Computed values

* TiSnSe4(110) (space group Imma), 10.6 Å film: DFT-PBE ionization potential (IP) 5.82 eV
* Ga2AlN2As (space group P3m1): DFT-PBEsol lattice parameter a 3.348 Å, c-axis lattice parameter 8.735 Å
* strontium telluride, (001) film, about 13 Å thick: LAK calculated E_gap 2.38 eV
* RbC2N3, (100) film, about 9 Å thick: DFT-PBEsol ionization potential (IP) 6.27 eV
* In5PAs4 (space group I-4m2): PET-MAD-S 1.6 (machine-learned potential) bulk modulus K 57 GPa
* TaNbN2(10-10) (space group P-3m1), 5.0 Å film: DFT-PBE (remark: doubtful: it includes the strain energy of another functional's geometry) surface formation energy 2.08 J m⁻²
* InGaN2(010) (space group Pmc21), 5.9 Å film: HSE06@PBE calculated direct band gap 1.735 eV [experiment: In0.5Ga0.5N (alloy, wurtzite, P63mc): band gap = 1.75 eV (film, 295 K, optical absorption)]
* silicon, neutral oxygen interstitial defect, 54-atom cell, from the pure elements: SevenNet-l3i5 (machine-learned potential) formation energy -1.84 eV
* TeSe (space group C2), neutral hydrogen interstitial defect, 36-atom cell, Se-rich: DFT-PBE (remark: doubtful) formation energy 0.77 eV
* NaLiTaNbO6 (space group C2): DFT-PBE D_calc 4.964 g/cc, mean distance to the closest neighbouring atom 2.004 Å, lattice parameter a 5.179 Å, b lattice parameter 9.744 Å, c-axis lattice parameter 5.373 Å, conventional unit cell angle β 99.45 degrees
* BaSrHfSnO6 (space group P2/m): DFT (LDA) (remark: doubtful: it includes the strain energy of another functional's geometry) enthalpy of formation -3.23 eV/atom
* AlInN2(11-20) (space group R3m), 8.2 Å film: DFT-PBE EA 4.25 eV
* HgZn4Se3Te2(11-20) (space group R3m), 8.3 Å film: hybrid DFT (HSE06) calculated direct band gap 2.225 eV
* SnSi5C6 (space group P3m1), phosphorus substituting for silicon (site 1 of 5), 1 in 15: revPBE+D3(BJ) (remark: doubtful: it includes the strain energy of another functional's geometry) substitutional energy 1.76 eV
* CoNi2Al3(10-10) (space group P-3m1), 10.5 Å film: DFT (LDA) (remark: doubtful: it includes the strain energy of another functional's geometry) surface formation energy 2.40 J m⁻²
* TiNbC2(10-10) (space group R-3m), 4.5 Å film: DFT (LDA) (remark: doubtful: it includes the strain energy of another functional's geometry) surface formation energy 4.53 J m⁻²
* BSbO4(100) (space group I-4), 12.0 Å film: DFT (LDA) EA 4.39 eV
* ZrTiGe2Si2 (space group C2), (100) surface, 8.7 Å film: DFT-PBEsol density of states within about 0.2 eV of the Fermi energy 0.458 states/eV per atom
* beta-mercury sulfide(110) (space group F-43m), 10.4 Å film: DFT-PBEsol surface formation energy 0.25 J m⁻²
* W3Mo5N8 (space group P-6m2), sulfur substituting for nitrogen (site 4 of 4), 4.17% S: DFT (LDA) density of states within about 0.4 eV of the Fermi energy 0.430 states/eV per atom
* CdTiBr3Cl3, sheet: HSE03 EA 5.29 eV
* low cristobalite (silica): Tersoff (force field) average volume per atom 15.3 Å3/atom [experiment: volume = 14.35 Å³/atom (diffraction)]
* Pb2STe(010) (space group C2/m), 11.0 Å film: HSE06@PBE (remark: doubtful: the step to a band edge, which was taken from another method's bands, may not hold here) EA 4.14 eV
* NbW2MoS8 (space group P-6m2): rVV10 (remark: doubtful) density of states within about 0.4 eV of the Fermi energy 0.196 states/eV per atom